DFT results

Ni3Se4 (Fd-3m) | DFT (r2SCAN) | net magnetic moment μ: 0.1 Bohr magnetons per atom
Ir2MnAl (Cmcm) | DFT (r2SCAN) | largest atom-resolved magnetic moment: 3.77 μ_B | magnetic polarization J: 0.00 T | magnitude of the spin polarisation of the Fermi-level density of states: 0.0 % | E(lowest non-FM order) − E(FM): -38 meV per magnetic atom
FeSbSe (P2₁/c) | r²SCAN+rVV10 | net magnetic moment μ: 0.0 Bohr magnetons per atom
Sn₅Au₄Mg (R3m) | DFT (r2SCAN) | net magnetic moment μ: 0.0 Bohr magnetons per atom
HgCl2 (Cmc21) | r²SCAN+rVV10 | average volume per atom: 27 Å3/atom [expt.: HgCl2 (Pnma): volume 27.37 Å³/atom (diffraction)]
CsCrF3 (I4/mcm) | DFT (r2SCAN) | largest atom-resolved magnetic moment: 3.05 μ_B | magnetic polarization J: 0.00 T | E(lowest non-FM order) − E(FM): -10 meV per magnetic atom
Ir₂KGe₂ (I4/mmm) | DFT (PBEsol) | net magnetic moment μ: 0.0 Bohr magnetons per atom
P₂TeO₇ (P2₁) | DFT (r2SCAN) | average volume per atom: 16 Å3/atom
RbOsO3 (P63/mmc) | DFT (r2SCAN) | density: 7.74 g/cm^3 | cohesive energy per atom: 4.91 eV per atom
Li₄Cr₂O₉ (P1), spin-paired calculation | DFT (PBE) | average volume per atom: 12 Å3/atom
LT-NiMg₂H₄ | r²SCAN+rVV10 | bulk modulus B_0: 60 GPa
VCrCl₄ (C2/c), element: V | PBEsol+U+V | mean linear-response U: 5.39 eV | average metal–ligand intersite Hubbard V from linear response: 0.23 eV | d character of the VBM (PBEsol+U+V): 39 %
cuprite (Cu₂O) | DFT (r2SCAN) | net magnetic moment μ: 0.0 Bohr magnetons per atom
Mo3Se4S2 (Cmcm) | DFT (r2SCAN) | ΔH_f: -0.8 eV per atom
AlGaSc₂ (Amm2) | DFT (r2SCAN) (remark: the magnetic order is undecided) | largest atom-resolved magnetic moment: 0.19 μ_B | magnetic polarization J: 0.00 T | magnitude of the spin polarisation of the Fermi-level density of states: 0.0 % | E(lowest non-FM order) − E(FM): -1 meV per magnetic atom
Ni₂NaTeO₆ (C2) | r²SCAN+U | ΔH_f: -1.3 eV per atom
Li3DyS3 (P-31m), compare: mixture | RPBE against the same mixture relaxed again | energy above the competing-phase mixture (RPBE): 27 meV/atom
PtRb₂ (P6₃/mmc) | DFT (r2SCAN) | ΔH_f: 0.0 eV per atom
monoclinic KClO₃ (P2₁/m) | hybrid DFT (HSE06) | computed band gap E_g: 7.1 eV [expt.: band gap 8.0 eV (reflection and photoemission yield spectra)]
Ni₂B₆O₁₁ (P3₁21) | r²SCAN+U | bulk modulus B_0: 221 GPa
HgPdSm (P-62m) | DFT (PBE) | density: 11.16 g/cm^3 | energy above the convex hull of competing phases: -32 meV/atom | D(E_F): 0.77 per eV per atom
ReMoO₄Cl₂ (P2₁/m) | r²SCAN+rVV10 | largest atom-resolved magnetic moment: 1.12 μ_B | magnetic polarization J: 0.00 T | E(lowest non-FM order) − E(FM): -119 meV per magnetic atom
In₂TeS (Pmmn) | hybrid DFT (HSE06) | computed minimum direct band gap: 1.40 eV
AgNa₂SbS₄ (I-4) | DFT (r2SCAN) | ΔH_f: -0.7 eV per atom